Calculated properties

[r²SCAN] NaCdAsO₄ in Pnma: d_NN(As–O) = 1.68 Å, d_NN(Cd–O) = 2.24 Å, d_NN(Na–O) = 2.36 Å
[r²SCAN] CaIr₂P₂ in P3₂21: average volume per atom = 18 Å³/atom [experimental value: volume 17.74 Å³/atom (diffraction)]
[r²SCAN] Ti₂Cr₂AlC₃ MAX phase: modulus of elasticity in shear = 142 GPa, modulus of elasticity in tension = 339 GPa, Poisson ratio = 0.19, ρ = 4.96 g cm⁻³, bulk modulus (K) = 183 GPa, universal anisotropy index A^U = 0.04
[r²SCAN] HfCoRu2B in P4/mmm: d_NN(Co–B) = 1.92 Å, d_NN(Ru–B) = 2.06 Å, d_NN(Hf–Ru) = 2.82 Å
[r²SCAN] LaHfCo₁₀ in Pmmm: average volume per atom = 14 Å³/atom
[HSE06] GeSeBr in C2/m: calculated smallest direct gap = 2.25 eV, calculated E_g (with SOC) = 2.20 eV
[r²SCAN] BaSrCu₁₀ in Pmmm: ratio of absorption cross-section to particle volume for a small sphere suspended in water at wavelengths of 400 to 700 nm = 28 μm²/μm³, ratio of absorption cross-section to particle volume for a small sphere suspended in water at wavelengths of 700 to 1350 nm = 4.2 μm²/μm³
[r²SCAN] PdGaF5 in Immm: occupation n_2p per F atom = 5.6, barycentre of the filled part of the F 2p band referenced to the valence band edge E_v = -3.70 eV